Computed values

AuCuSn2 (space group P3m1), -3.6% (0001) biaxial strain / DFT (PBE) / density of states within about 0.4 eV of the Fermi level 0.353 states/eV per atom / mean in-plane stress, positive in tension -5.347 GPa
WMo3Te8 (space group Imm2) / r2SCAN meta-GGA (remark: doubtful) / mean electron mass 0.51 electron masses
CdZnGa4O8 (space group C2/m), +1% (001) biaxial strain / DFT (PBE) / volume 11 Å³ per atom
Ga2B2N3P (space group Amm2) / DFT (PBEsol) / energy of formation -0.2 eV per atom
Fe5CdO8 (space group I-4m2) / r2SCAN meta-GGA / largest spin moment on one atom 4.080 μB
Zr2AlN (space group P6_3/mmc), +2% (0001) biaxial strain / DFT (PBEsol) / computed band gap 0.0 eV
MgCd2Se3 (space group Imm2) / PBE0@PBE / computed band gap 2.7 eV
Pd4SiGe3 (space group Pm) / r2SCAN meta-GGA / mean distance from the Pd site to its 10 nearest neighbours 2.723 Å
KBiHf2O6 (space group Pmm2) / DFT (PBE) / computed band gap 3.4 eV
Mn3VTaO9 (space group P2_1) / PBE+U / lattice constant a 5.026 Å / lattice constant b 5.334 Å / lattice constant c 12.09 Å / β of the conventional cell 99.20 °
TiSi2O6 (space group C222), -2.4% axial strain along [010] at fixed cross-section / DFT (PBE) / mean distance to the nearest neighbour 1.642 Å / shortest distance from Ti to its first shell of neighbours 1.804 Å / longest distance from Ti to its first shell of neighbours 1.804 Å
famatinite-type Cu3AsSe4, -1% (001) biaxial strain / r2SCAN meta-GGA / volume 21 Å³ per atom
Cr2PtSe2Te4 (space group P3m1), +3% (0001) biaxial strain / optB88-vdW / density of states within about 0.2 eV of the Fermi level 0.458 states/eV per atom / spin polarisation near the Fermi level 32.96 % / largest spin moment on one atom 3.146 μB
Cd5ZnTe6 (space group P3m1) / PET-OMAD-S (machine-learned potential) / volume 33 Å³ per atom
alpha-nickel sulphide, +2% (0001) biaxial strain / DFT-LDA / density of states within about 0.2 eV of the Fermi level 0.630 states/eV per atom / mean Fermi velocity 3.738 10⁵ m/s / energy relative to the unstrained cell 8.137 meV/atom
Sr2HfGeO6 (space group Fm-3m) / B3LYP / computed band gap 6.8 eV
MnCoS2 (space group R-3m), +2% uniaxial strain parallel to [0001] / TPSS / density of states within about 0.2 eV of the Fermi level 0.574 states/eV per atom / mean Fermi velocity 4.102 10⁵ m/s / spin polarisation near the Fermi level -7.10 % / largest spin moment on one atom 3.958 μB
WMo3O12 (space group Pm), -1% uniaxial strain parallel to [100] / HSE06 hybrid DFT / computed band gap 2.4 eV
SnGe5Si2 (space group P3m1), -1.5% uniaxial strain along [0001], other dimensions held / RPBE / density of states within about 0.2 eV of the Fermi level 0.065 states/eV per atom
cubic stannous telluride / PW91 / volume 33 Å³ per atom [expt.: volume 31.11 Å³/atom (diffraction)]
boron nitride (BN) (space group P6_3/mmc), starting model isostructural with NiAs / r2SCAN meta-GGA (remark: doubtful: it includes the strain energy of another functional's geometry) / energy relative to the P-6m2 structure 1969 meV/atom
Ga5YN6 (space group P3m1) / DFT (PBE) / volume 13 Å³ per atom
Pt2GeSi (space group P4mm) / PET-OMat-S (machine-learned potential) (remark: without LO-TO splitting) / top optical phonon 325 cm⁻¹
rhombohedral double perovskite Ba2BiTaO6, +1% (0001) biaxial strain / DFT (PBEsol) / strain normal to the (0001) plane -0.955 %